As measured, unstrained Mo3P (I-42m) has a volume of 14.46 Å³/atom (173 K, diffraction).
Task: estimate the DFT (PBEsol) result for Mo3P [I-42m] (-2.25% uniaxial strain along [001]).
Answer: cell volume per atom 14.1 Å3/atom

In experiments on Cd (P63/mmc), the band gap is 0 eV (a metal, no gap).
Q: What does revPBE+D3(BJ) give for hcp Cd [P63/mmc]?
A: The calculated bandgap energy is 0.00 eV.